Calculated properties

crystal; symmetry; system; theory; remark; result; experimental value
intermetallic Pt3Cd3Sn2; Pm; +3% strain applied along the [001] axis; DFT-PBEsol; -; "DOS within ~0.2 eV of EF 0.337 states/eV per atom; strain energy per atom 0.825 meV atom⁻¹; uniaxial stress (tension positive) 0.770 GPa"; -
intermetallic RhAl; R-3m; -; DFT-PBE; -; "DOS within ~0.2 eV of EF 0.698 states/eV per atom; average vF 5.286 10⁵ m/s"; -
PtCuAl2; P2/m; -; EAM (force field); doubtful: it relaxed to a cell whose proportions differ from the given one's by over 8%; minimum optical phonon frequency ω_min at the Γ point (imaginary modes negative) 97.05 cm⁻¹; -
Zr3MoN2; Imm2; -; MACE-MPA-0 (machine-learned potential); -; enthalpy of formation -1.03 eV atom⁻¹; -
ZrHf3O8 (zirconium hafnium oxide); P2/m; -; DFT-PBE; -; mh* (harmonic average over directions) 2.019 mₑ; -
MnP4; I4/mmm; started as Immm; DFT-PBEsol; not the ground state; cell volume per atom 14.2 Å^3/atom; MnP4 (P-1): volume = 14.60 Å³/atom (diffraction)
ZrHfO4 (zirconium hafnium oxide); P2_1/c; -; PBE0@PBE; -; computed Eg 6.44 eV; -
Sb2Te3; -; sheet; PBE+D3(BJ); -; conduction band minimum below the vacuum level 3.99 eV; -
CuAu-ordered Ga2AsSb; -; -; DFT-PBEsol; doubtful: the k-mesh, or the interpolation on it, may be too coarse; "Voigt–Reuss–Hill shear modulus 32.09 GPa; Hill Young's modulus EH 81.31 GPa; C11 100.8 GPa; C12 31.16 GPa; Poisson's ratio νH in the Hill approximation 0.267; hardness (Vickers, empirical estimate) 4.845 GPa"; -
In6GaTe6Se; R3m; -1% biaxial strain in the (0001) plane; DFT-PBEsol; -; "cell length a 4.247 Å; cell length c 74.43 Å; volumetric mass density 6.871 g cm⁻³; mean nearest-neighbour (NN) spacing 3.005 Å; shortest bond length from Se to its first coordination sphere 2.867 Å; distance from selenium to the furthest atom in its first coordination sphere 2.878 Å"; -
MoSe2 (molybdenum selenide); -; sheet; MS2; without LO-TO splitting; top zone-centre optical mode 359 cm⁻¹; -
TiO2; Fm-3m; on the lattice of HfO2; DFT-HSE06; -; computed Eg 2.34 eV; unstrained TiO2 (phase not stated): band gap = 3.2 eV (pure)
GaAl2Sb3 (gallium aluminum antimonide); Imm2; -; GW (G0W0 from PBE); -; computed direct gap Eg,dir 1.588 eV; -
NbTi3Si2Ge2; Pmmm; at a pressure of 16 GPa; PET-OMat-S (machine-learned potential); -; cell volume per atom 14.2 Å^3/atom; -
Al4TeSe2S; P3m1; +0.75% shear strain between [1-100] and [0001]; DFT (LDA); -; computed Eg 0.55 eV; -
Pb2TiTaO6 (lead titanium tantalum oxide); P4/mmm; -; DFT-PBEsol; -; enthalpy of formation -2.29 eV atom⁻¹; -
Sr3CoC7 (strontium cobalt carbide); Cmcm; -; DFT-PBE; -; "cell length a 3.758 Å; b 13.36 Å; cell length c 13.33 Å"; -
GaAl2N3 (gallium aluminum nitride); P3m1; P3m1 ordering, 17% unlike pairs; PBE+D3(BJ); -; computed Eg 3.24 eV; GaAl2N3 (alloy, P63mc): band gap = 4.87 eV (film, optical transmittance and reflectance)
Sc6InN7 (scandium indium nitride); R-3m; -; DFT-PBEsol; -; "cell length a 3.188 Å; cell length c 54.35 Å; volumetric mass density 5.026 g cm⁻³; mean nearest-neighbour (NN) spacing 2.242 Å"; -
intermetallic CaHfAg2Sn4; P4/mmm; -0.5% strain applied along the [110] axis; DFT-r2SCAN; -; DOS within ~0.2 eV of EF 0.379 states/eV per atom; -
Ag7In3; P3m1; -; DFT-PBE; -; DOS within ~0.2 eV of EF 0.347 states/eV per atom; -
anti-CdCl2-type Cs2O; -; biaxially strained by -1.2% in the (0001) plane; DFT-PBEsol; without LO-TO splitting; top zone-centre optical mode 298 cm⁻¹; -
B2NP; R3m; biaxially strained by +2% in the (0001) plane; GFN1-xTB (tight binding); without LO-TO splitting; top zone-centre optical mode 943 cm⁻¹; -
ZrGeO4; R-3m; applied [1-100]–[0001] shear of +1.2%; DFT-r2SCAN; -; computed Eg 5.16 eV; -
NbW3Se8 (niobium tungsten selenide); P-6m2; -; DFT (LDA); -; DOS within ~0.4 eV of EF 0.223 states/eV per atom; -
YScInN3 (yttrium scandium indium nitride); P3m1; applied [11-20]–[0001] shear of +3.6%; DFT (LDA); -; computed Eg 1.02 eV; -
VNbO4 (vanadium niobium oxide); Cmmm; -; DFT-PBEsol; -; distance from niobium to the furthest atom in its first coordination sphere 2.005 Å; -
intermetallic MnCo; P4/mmm; biaxially strained by -2% in the (110) plane; DFT-PBE; -; magnetization M 0.45 Bohr magnetons per atom; -
intermetallic NiAl2; C2/m; -; DFT-PBEsol; -; "cell length a 12.80 Å; b 2.837 Å; cell length c 4.445 Å; volumetric mass density 4.720 g cm⁻³; mean nearest-neighbour (NN) spacing 2.478 Å; interaxial angle β in the conventional cell 100.9 degrees"; -
SrSnS2 (strontium tin sulfide); Pmm2; -; PW91; without LO-TO splitting; top zone-centre optical mode 224 cm⁻¹; -
CdMg4S5 (cadmium magnesium sulfide); R3m; -; PET-OMAD-S (machine-learned potential); -; enthalpy of formation -1.26 eV atom⁻¹; -
Ti2Y2O3S3; P-4m2; at a pressure of 2.5 GPa; DFT-PBE; -; "DOS within ~0.2 eV of EF 0.499 states/eV per atom; spin polarization ratio near the Fermi energy -12.51 %; largest single-site spin moment (m_max) 0.251 Bohr magnetons"; -